| Crystal | Space group | Case | Functional | Result | expt. |
|---|---|---|---|---|---|
| LiFe2N2 | Cc | - | DFT (r2SCAN) | calculated bandgap 0.32 eV | - |
| Co₄Ge₂Hf | P4₂/mnm | ISPIN = 1 | DFT (PBE) | crystal density 10.10 g/cm³; atomization energy per atom 5.15 eV/atom; DOS(EF) 1.40 per eV per atom | - |
| Cu₂Ge₃LaNi₃ | Cmcm | - | DFT (r2SCAN) | crystal density 7.94 g/cm³; ΔE vs. competing phases 19 meV atom⁻¹; atomization energy per atom 4.58 eV/atom; DOS(EF) 0.44 per eV per atom | - |
| Fe2WO6 | P42/mnm | - | DFT (r2SCAN) | largest site-resolved magnetic moment 3.84 Bohr magnetons; spontaneous magnetization 0.00 T; E(lowest non-FM order) − E(FM) -158 meV per magnetic atom | - |
| lead(II) selenide | Pm3̄m | - | r2SCAN+rVV10 | total magnetic moment per atom 0.00 μ_B/atom | - |
| tetragonal Mn2FeGa | I-4m2 | - | DFT (r2SCAN) | largest site-resolved magnetic moment 3.67 Bohr magnetons; spontaneous magnetization 0.21 T; Fermi-level spin polarization magnitude 41 %; E(lowest non-FM order) − E(FM) -56 meV per magnetic atom | Mn2FeGa (tetragonal Heusler (D0_22-type), I4/mmm): saturation moment per atom 0.1775 μB (5 K, magnetometry) |
| yttrium oxybromide | P4/nmm | - | hybrid DFT (HSE06) | calculated bandgap 5.78 eV | - |
| AuF₈Ir | P2/m | - | DFT (PBE) | crystal density 5.50 g/cm³; ΔE vs. competing phases 115 meV atom⁻¹; atomization energy per atom 3.18 eV/atom; DOS(EF) 0.68 per eV per atom | - |
| cesium chromium trichloride | Cmcm | - | r2SCAN+U+rVV10 | largest site-resolved magnetic moment 3.43 Bohr magnetons; spontaneous magnetization 0.00 T; E(lowest non-FM order) − E(FM) -57 meV per magnetic atom | CsCrCl3 (phase not stated): ordered moment 3.2 μB (for Cr, neutron diffraction) |
| ordered GeSe₀.₅S₁.₅ | C2 | - | r2SCANh | total magnetic moment per atom 0.00 μ_B/atom | - |
| Au₅In₃Y₂ | R3̄m | - | DFT (r2SCAN) | crystal density 11.92 g/cm³; atomization energy per atom 3.89 eV/atom; DOS(EF) 0.41 per eV per atom | - |
| pyrolusite (manganese dioxide) | - | - | PBEsol+U, of the electrons alone, at long wavelengths | index of refraction (n) 3.393; birefringence 0.060 | refractive index 2.4 (pyrolusite, at 589 nm) |
| MgBeS2 | P3m1 | - | r2SCAN+rVV10 | total magnetic moment per atom 0.00 μ_B/atom | - |
| sodium antimonate | R3̄c | - | DFT (r2SCAN) | total magnetic moment per atom 0.00 μ_B/atom | - |
| Ba₂Sb | I4̄2d | - | r2SCAN+rVV10 | formation energy -1.07 eV/atom | - |
| BiBrLu₄O₄ | Cmmm | - | DFT (r2SCAN) | formation energy -3.04 eV/atom | - |